Calculated properties

A Bi dopant on a Si site (site 2 of 2) in Co₆Hf₂Si₆Zr (space group No. 69) (on 1 of 18 sublattice sites) was studied in PET-MAD-S 1.6 (machine-learned potential), where its energy of substitution equals 4.11 eV.
Within r2SCAN+rVV10, a neutral Fe vacancy (site 1 of 3) in Fe₄MnNi₄Pt₃ (space group No. 47) (supercell of 48 atoms) is found to have a near-Fermi-level density of states (DOS, window half-width ≈ 0.4 eV) of 0.571 states/eV per atom, a spin polarization ratio near the Fermi energy of -50.28 %, a M_tot per cell of 79.45 μB and a maximum atom-resolved spin moment of 3.978 μB.
A neutral Ni vacancy in PdNi2S4 (space group I41/amd) (28-atom cell, from the pure elements) was studied in GGA-PBEsol, where its energy of formation equals 2.71 eV.
A (110) slab of CaGaI₃ (space group No. 12) (6.5-Å-thick slab) was studied in r2SCAN meta-GGA, where its E_surf equals 0.16 J m-2.
A neutral Sn interstitial in HfSn3S6Se2 (space group P3m1) (36-atom cell) was studied in DFT-LDA, where its calculated energy gap between occupied and unoccupied states equals 0.000 eV.
AuMnSe₄ (space group No. 10) was studied in r2SCAN meta-GGA (remark: doubtful: it includes the strain energy of another functional's geometry), where its ΔHf equals -0.29 eV/atom.
C₂N₂Ti₃V (space group No. 12) was studied in GGA-PBEsol (remark: without LO-TO splitting), where its highest-frequency Γ mode without LO–TO splitting equals 711 cm-1.
Within HSE06 hybrid DFT, a Bi dopant on a Ge site in GeO₅SnSr (space group No. 15) (on 1 of 4 sublattice sites) is found to have a lattice parameter a of 7.052 Å, a b-axis length of 9.406 Å, a unit cell dimension c of 7.477 Å, an avg. dopant–NN distance (4 neighbors) of 2.068 Å and a relative change in mean atomic volume of 4.175 %.
An In dopant on a Mg site (next to 8 Mg and 4 Sc) in Mg₅Sc₄ (space group No. 139) (doped with 20% indium) was studied in r2SCAN meta-GGA, where its lattice parameter a equals 9.473 Å, its unit cell dimension c equals 4.609 Å, its avg. dopant–NN distance (12 neighbors) equals 3.144 Å and its relative change in mean atomic volume equals -2.292 %.
Rh substituting for Ga in Ga2Te5 (space group I4/m) (1 in 8) was studied in DSH, where its calculated max. energy gap near EF equals 1.137 eV and its calculated energy gap between occupied and unoccupied states equals 1.137 eV. Experimentally, Ga2Te5 (I4/m) has a smallest direct gap of 1.36 eV (film, optical absorption corrected for scattering).
Within DFT-LDA, a neutral Bi-on-Mg antisite (site 3 of 5) in Mg14InBi (space group P4/mmm) (32-atom cell) is found to have a near-Fermi-level density of states (DOS, window half-width ≈ 0.4 eV) of 0.389 states/eV per atom.
Within MACE-MPA-0 (machine-learned potential), As₂Li₉Sb (space group No. 71) is found to have a shear sound speed (polycrystalline) of 3.095 km/s and an elastic Debye temperature θD of 408.1 K.
Pd₃V (space group No. 194) was studied in SevenNet-l3i5 (machine-learned potential), where its C44 equals 30.23 GPa, its ν_VRH equals 0.377, its longitudinal sound velocity vl (polycrystalline) equals 4.714 km/s, its shear sound speed (polycrystalline) equals 2.094 km/s and its elastic Debye temperature θD equals 286.4 K. Experimentally, Pd3V (I4/mmm) has a longitudinal speed of sound of 5.137 km/s (polycrystal, ultrasonic) and a transverse speed of sound of 2.664 km/s (polycrystal, ultrasonic).
Within r2SCAN meta-GGA, the (100) surface of Ag5Cu2 (space group C2/m) (9.5 Å film) is found to have a near-Fermi-level density of states (DOS, window half-width ≈ 0.2 eV) of 0.293 states/eV per atom.
Within r2SCAN meta-GGA, the (0001) surface of Ru2IrO6 (space group P-3m1) (8.2 Å film) is found to have a WF of 5.53 eV.
SeZn₄Zr₃ (space group No. 140) was studied in r2SCAN+SOC, where its near-Fermi-level density of states (DOS, window half-width ≈ 0.4 eV) equals 0.476 states/eV per atom.
A (100) thin film of NiO₂Rb₃ (~9 Å thick) was studied in optB88-vdW, where its WF equals 1.09 eV.
A (110) slab of Hf₅Ru₄Zn (space group No. 123) (9.1-Å-thick slab) was studied in HSE06 hybrid DFT (remark: doubtful: it includes the strain energy of another functional's geometry), where its E_surf equals 2.41 J m-2.
Within HSEsol, a 2D sheet of AlCl₆Rh is found to have a valence band maximum below the vacuum level of 8.15 eV.
Within GGA-PBEsol, CrInPt₆ (space group No. 123) is found to have a near-Fermi-level density of states (DOS, window half-width ≈ 0.4 eV) of 0.922 states/eV per atom, a spin polarization ratio near the Fermi energy of 43.92 % and a maximum atom-resolved spin moment of 2.493 μB.
A Ta dopant on an In site (site 1 of 2) in cubic In₂O₃ (on 1 of 16 sublattice sites) was studied in r2SCAN meta-GGA, where its lattice parameter a equals 10.22 Å, its avg. dopant–NN distance (6 neighbors) equals 2.018 Å and its relative change in mean atomic volume equals 1.314 %.
Within PET-OMat-S (machine-learned potential), AgAlIn₄Te₈ (space group No. 111) is found to have an arithmetic mean of the Voigt and Reuss shear moduli of 11.28 GPa, an isotropic Young's modulus in the Voigt–Reuss–Hill (VRH) scheme of 28.55 GPa, a C11 of 31.74 GPa, a C12 of 16.38 GPa, a C13 of 15.10 GPa and a C33 of 27.26 GPa.
A (001) slab of CuNbTe₂ (space group No. 11) (6.9-Å-thick slab) was studied in MACE-MPA-0 (machine-learned potential), where its E_surf equals 0.45 J m-2.
Within r2SCAN meta-GGA, In14SnAs11Sb2 (space group P1) is found to have a lattice parameter a of 8.700 Å, a b-axis length of 9.865 Å and a unit cell dimension c of 11.61 Å.
A (100) slab of NaNiO₂ (space group No. 59) (7.0-Å-thick slab) was studied in GGA-PBEsol, where its net magnetic moment μ equals 0.31 μ_B/atom.
Within r2SCAN+rVV10, a Zn dopant on a Mo site in MoO₃-II (doped with 12.5% zinc) is found to have a lattice parameter a of 3.957 Å, a b-axis length of 3.670 Å, a unit cell dimension c of 6.973 Å, an avg. dopant–NN distance (4 neighbors) of 1.988 Å and a relative change in mean atomic volume of -0.737 %.
Within HISS, a (101̄1) slab of As₂CoO₆ (space group No. 162) (6.1-Å-thick slab) (remark: not the ground state) is found to have an electron affinity χ of 4.40 eV.
V substituting for Bi in SrBi2O6 (space group P-31m) (1 in 6) was studied in r2SCAN+rVV10, where its energy of substitution equals -4.92 eV.
Within TASK, Sr substituting for Ba in Ba2CoSi2O7 (space group P-421m) (25% Sr) is found to have a M_tot per cell of 6.009 μB and a maximum atom-resolved spin moment of 2.708 μB.
The (010) surface of OsTe2 (space group Pnnm) (6.4 Å film) was studied in HSE06 hybrid DFT, where its electron affinity χ equals 4.65 eV.
ordered Zr₀.₅Ti₀.₅AuIn₂ (space group No. 65) was studied in SOGGA, where its atomic volume equals 19.2 Å^3/atom.
Neutral antisite Zn on the Au sublattice in AuRbS₂Zn (space group No. 67) (supercell of 30 atoms) was studied in HSE06 hybrid DFT, where its calculated max. energy gap near EF equals 2.223 eV and its calculated energy gap between occupied and unoccupied states equals 0.000 eV.